## FeSe (#194), in the FeS lattice
DFT-PBE results
net moment: 0.0 μB/atom

## Ti₂ZrMoSi₄ (#6), -2% uniaxial strain parallel to [001]
DFT-PBE results
remark: doubtful: the cell may not be fully relaxed
volume: 15 Å³/atom

## NbAs₂ (#139)
DFT (LDA) results
density of states within about 0.2 eV of the Fermi level: 0.469 states/eV per atom
mean Fermi velocity: 8.147 10⁵ m/s

## Sc₂GeSiO₇ (#8), under biaxial strain of +0.8% in the (001) plane
DFT-PBEsol results
mean electron mass: 2.15 m_e

## delta-MoN (#186), -3.6% biaxial (0001) strain at constant perpendicular cell length
SevenNet-l3i5 (machine-learned potential) results
energy relative to the unstrained cell: 59.97 meV/atom
mean in-plane stress, positive in tension: -28.93 GPa

## KYS2 (R-3m), on the lattice of KBiS2
HSE06@PBE results
theoretical band gap: 3.6 eV
expt.: KYS2 (R-3m): band gap 4.01 eV (doped, band edge in photoluminescence excitation)

## TaMoSi₂ (#166)
DFT-r2SCAN results
energy of formation: 0.1 eV/atom

## TaMo₇N₈ (#156)
MACE-MPA-0 (machine-learned potential) results
energy of formation: -0.5 eV/atom